Computed values

the Ti<sub>2</sub>NbN<sub>3</sub>(001) surface [#139] (slab thickness = 12.8 Å) was studied in PBEsol, where its work function equals 3.25 eV.
A (110) film of SnSe (about 11 Å thick, with S for the outermost Se) was studied in r2SCAN (remark: doubtful: the k-mesh, or the interpolation on it, may be too coarse), where its work function equals 3.99 eV.
The (001) surface of Sr2CuO3 [Immm] (6.3 Å film) was studied in PBE, where its work function equals 2.16 eV.
the rock-salt hafnium carbide(110) surface [#225] (slab thickness = 8.2 Å) was studied in PBE, where its work function equals 3.74 eV. Experimentally, HfC (Fm-3m) has a work function of 4.63 eV.
Within r2SCAN, the TiMoN<sub>2</sub>(11-20) surface [#187] (slab thickness = 7.0 Å) is found to have a work function of 3.32 eV.
the TiNb(110) surface [#141] (slab thickness = 9.1 Å) was studied in PBE, where its work function equals 3.94 eV.
A film, in (110) orientation, of cobalt (Co) (ca. 9 Å thick) was studied in PBEsol, where its work function equals 4.55 eV.
The (100) surface of CoAgIr [Imm2] (5.4 Å film) was studied in PBEsol, where its work function equals 4.46 eV.
Within PBE, the L12-ordered Fe<sub>3</sub>Pt(111) surface (slab thickness = 4.2 Å) is found to have a work function of 4.52 eV.
Within r2SCAN, the mitrofanovite Pt<sub>3</sub>Te<sub>4</sub>(10-11) surface [#166] (slab thickness = 10.4 Å) is found to have a work function of 4.98 eV.
Within r2SCAN+rVV10, a (100) slab of iridium oxide (IrO<sub>2</sub>) [#136] (slab thickness = 11.3 Å) is found to have a work function of 6.17 eV.
the rock-salt niobium carbide(001) surface [#225] (slab thickness = 4.5 Å) was studied in PBEsol, where its work function equals 3.50 eV. When NbC (Fm-3m) is measured, the work function is 4.1 eV.
The (11-20) surface of CaV2As2 [P-3m1] (7.9 Å film) was studied in PBE, where its work function equals 3.70 eV.
Within AM05, the (11-20) surface of Na3N [P6/mmm] (8.9 Å film) is found to have a work function of 1.49 eV.
the PtCuAl(010) surface [#46] (slab thickness = 9.8 Å) was studied in PBE, where its work function equals 4.60 eV.
The (11-20) surface of PbGe2C [P-6m2] (9.8 Å film) was studied in PBE, where its work function equals 3.94 eV.
A film, in (111) orientation, of chromium (Cr) (~11 Å thick, outermost Cr replaced by Mn) was studied in PBEsol, where its work function equals 4.48 eV.
Within PBE, the CuBiOTe(100) surface [#129] (slab thickness = 6.0 Å) (remark: doubtful) is found to have a work function of 3.61 eV.
the PdNiInSb(100) surface [#31] (slab thickness = 7.3 Å) was studied in r2SCAN, where its work function equals 4.53 eV.
The (100) surface of ThCoSi3 [I4mm] (6.2 Å film) was studied in r2SCAN, where its work function equals 3.92 eV.
Within PBE+D3(BJ), a sheet of HfMoS4 [Pm] (2 layers) is found to have a work function of 6.15 eV.
Within MS2, the (110) surface of Al2Cu [Pmmm] (4.3 Å film) is found to have a work function of 4.40 eV.
the hcp titanium(11-20) surface (slab thickness = 4.4 Å) was studied in PBE, where its work function equals 3.36 eV. Experiment gives Ti (P63/mmc) a work function of 4.33 eV.
Within PBEsol, the (0001) surface of trigonal Te [P3121] (9.9 Å film) is found to have a work function of 4.39 eV. When Te (A8, P3121) is measured, the work function is 4.76 eV (photoelectric).